Computed values

We ran r²SCAN on Na$_{2}$MnSnO$_{4}$ in Pmn2$_{1}$ and found that its total magnetic moment per atom is 0.62 Bohr magnetons per atom. When NbCo$_{2}$Ni in Pmm2 is calculated with GGA-PBE, the total magnetic moment per atom is 0.58 Bohr magnetons per atom. When Li$_{5}$Ag$_{3}$MnO$_{6}$ in Cc is calculated with PBE+U, the total magnetic moment per atom is 0.20 Bohr magnetons per atom. We ran WC on CoPdNi$_{2}$ in I4/mmm and found that its total magnetic moment per atom is 0.87 Bohr magnetons per atom. We ran GGA-PBE on FeCoNi$_{2}$ in F$\bar{4}$3m and found that its total magnetic moment per atom is 1.37 Bohr magnetons per atom. Experimentally, unstrained FeCl2 (R-3m) has a saturation moment per atom of 1.467 μB (single crystal, in a saturating field, 4.2 K, saturation magnetisation above the metamagnetic transition). When FeCl$_{2}$ in C2/m (constrained to the MnCl$_{2}$ lattice) is calculated with revPBE, the total magnetic moment per atom is 0.00 Bohr magnetons per atom. We ran LDA on L12-ordered Fe$_{3}$Pd and found that its total magnetic moment per atom is 1.40 Bohr magnetons per atom. When spinel V$_{3}$O$_{4}$ is calculated with GGA-PBEsol, the total magnetic moment per atom is 0.60 Bohr magnetons per atom.